Computed values

| Crystal | Space group | Theory | Remark | Result | experiment |
|---|---|---|---|---|---|
| rocksalt magnesium monoxide | - | PET-OMAD-S (machine-learned potential) | - | volume 9 Å³/atom | volume 9.34 Å³/atom (300 K, diffraction) |
| O3-NaCoO2 | R-3m | DFT (PBEsol) | doubtful | calculated band gap 0.9 eV | - |
| K2HI | P4/mmm, tetragonal | DFT (PBEsol) | - | elastic Debye temperature 173.2 K | - |
| GaBP2 | P3m1, trigonal | SCAN | - | volume 16 Å³/atom | - |
| Sr4Te3Se | Pm-3m, cubic | PET-OMAD-S (machine-learned potential) | - | volume 34 Å³/atom | - |
| LaRh2Si2 | I4/mmm, tetragonal | DFT (r2SCAN) | - | volume 18 Å³/atom | - |
| β-H2CdO2 | - | PBE+D3(BJ) | - | calculated band gap 1.7 eV | H2CdO2 (P-3m1): band gap 4.45 eV (nanostructure, 40 nm, optical absorption) |
| indium trifluoride | R-3c, rhombohedral | DFT (PBEsol) | - | density 4.679 g/cm³; mean distance to the nearest neighbour 2.073 Å; lattice constant a 5.410 Å; lattice constant c 14.44 Å; mean distance from the In site to its 6 nearest neighbours 2.073 Å | density 4.39 g/cm³ (hexagonal, 298 K), a = 5.41, c = 14.377 Å (diffraction) |